Computed values

When unstrained BP (adamantine, F-43m) is measured, the band gap is 2.0 eV (300 K). At the PBE0 level, cubic BP (uniaxial [110] strain of +2%, laterally clamped) shows a computed band gap of 2.51 eV.
According to HSE06, Ca1 In1 Ir1 La1 (space group Amm2, No. 38) has a computed band gap of 0.00 eV.
In experiments on unstrained Ge1 Mn1 (P213), the band gap is 0 eV (a metal, no gap). At the HSE06 level, Ge1 Mn1 (space group P6/mmm, No. 191) (constrained to the MnSn lattice) shows a computed band gap of 0.00 eV.
According to PBEsol, Cr6 N2 Pd1 Pt1 (space group Fm-3m, No. 225) (+2.25% [001]/[110] shear strain) (remark: doubtful) has a computed band gap of 0.00 eV.
At the DD-RSH-CAM level, Ag2 H5 Na3 (space group C2/m, No. 12) shows a computed band gap of 3.40 eV.
At the r²SCAN+rVV10 level, Ir3 Pt1 Sc4 (space group I4/mmm, No. 139) shows a computed band gap of 0.00 eV.
At the PBEsol level, S2 Se1 Sr2 (space group C2/m, No. 12) shows a computed band gap of 1.17 eV.
At the r2SCAN level, Cd1 Co2 Hf1 Zr1 (space group C2, No. 5) shows a computed band gap of 0.00 eV.
According to HSE06, Ag1 Ti2 (space group I4/mmm, No. 139) (under uniaxial strain of -1.5% in the [001] direction) has a computed band gap of 0.00 eV.
According to LDA+SOC, Au1 Pd2 (space group Immm, No. 71) has a computed band gap of 0.00 eV.
According to r²SCAN+D4, Cu2SiO4 (space group I-42d) (+1.6% biaxial strain in the (001) plane, other dimensions held) has a computed band gap of 0.00 eV.
According to DD-RSH-CAM, Cs3Au2Br (space group P4/mmm) has a computed band gap of 2.58 eV.
According to r2SCAN, Sn3PbTe4 (space group Pm-3m) has a computed band gap of 0.16 eV.
At the LDA level, Ca1 Ga6 Pd1 (space group P4/mmm, No. 123) (constrained to the CaPdAl6 lattice) shows a computed band gap of 0.00 eV.
In experiments on unstrained ZnSe (F-43m), the band gap is 2.7 eV (bulk). At the WC+SOC level, zincblende ZnSe (space group F-43m, No. 216) (under uniaxial strain of -0.5% in the [110] direction) shows a computed band gap of 1.01 eV.
According to r2SCAN, Al1 Au2 In1 S2 Se2 (space group C2, No. 5) (-2% (010) biaxial strain) (remark: doubtful: two programs disagree under PBEsol) has a computed band gap of 2.08 eV.
At the LDA level, Ba3 O4 Zn1 (space group R-3c, No. 167) shows a computed band gap of 1.99 eV.
According to MS0, Ag1 Ca2 Cd1 (space group P4/mmm, No. 123) (constrained to the Ca2AgIn lattice) has a computed band gap of 0.00 eV.
At the LDA+SOC level, In1 Pt2 Sc1 (space group P4/mmm, No. 123) shows a computed band gap of 0.00 eV.
According to HSE06, Ca1 Ge2 Mg1 P4 (space group I-4, No. 82) has a computed band gap of 1.63 eV.
In the lab, unstrained BaTiO3 (phase not stated) shows a band gap of 3.41 eV (polycrystal, thermal gap extrapolated to 0 K from high-temperature redox enthalpies, high-temperature equilibrium conductivity). According to HISS, rhombohedral BaTiO3 (space group R3m, No. 160) ((11-20) biaxial strain, ε∥ = +1.6%, ε⊥ = 0) has a computed band gap of 4.84 eV.
According to HSE06, F8 Hg1 Sr3 (space group Pm-3m, No. 221) has a computed band gap of 5.25 eV.
According to HSE06, Pd1 Ru1 Zn2 (space group Cmmm, No. 65) has a computed band gap of 0.00 eV.
At the B3PW91 level, Cd4 Mg1 Se1 Te4 (space group Imm2, No. 44) shows a computed band gap of 1.97 eV.